Simulation summary

formula, space group, functional, E_f [eV atom⁻¹], measured
Li4CrMoO6, C2, r2SCAN+U, -2.26, -
Mg(ClO4)2·4H2O, C2/m, r2SCAN+rVV10, -0.87, Mg(ClO4)2(H2O)4 (phase not stated): formation enthalpy -439.1 kcal/mol (298 K)
ZnPt4Si3, No. 6, r2SCAN, -0.70, -
FeAsO4 (iron(III) arsenate), No. 74, r2SCAN+U, -1.53, "FeAsO4 (P21/c): formation enthalpy -899 kJ/mol (298.15 K, calorimetry)"
TeO3 (tellurium(VI) oxide), No. 182, r2SCAN, -0.86, TeO3 (R-3c): formation enthalpy -83.6 kcal/mol
CuYSi2, No. 11, r2SCAN, -0.61, -
NpFe2K2O6, No. 8, r2SCAN+U, -2.23, -
LiAlI4O12, No. 2, r2SCAN+rVV10, -0.97, -